Calculated properties

Formula, Symmetry, lab value, Theory, "KR (300 K, r2SCAN+U) [GPa]"
γ-nickel orthosilicate, -, "bulk modulus 223 GPa (γ, spinel, powder, isothermal, assumed K' = 4.0, hydrostatic X-ray compression)", "r2SCAN+U, Reuss's bound at 300 K", 216.3
rhombohedral cuprous ferrite, -, "bulk modulus 156 GPa (delafossite, powder, 3rd-order Birch-Murnaghan fit, high-pressure XRD)", "r2SCAN+U, Reuss's bound at 300 K", 144.4
galaxite (manganese aluminate), -, "bulk modulus 200 GPa (single crystal, Brillouin scattering)", "r2SCAN+U, Reuss's bound at 300 K", 193.4
MgMnF₆, R-3, -, "r2SCAN+U, Reuss's bound at 300 K", 24.0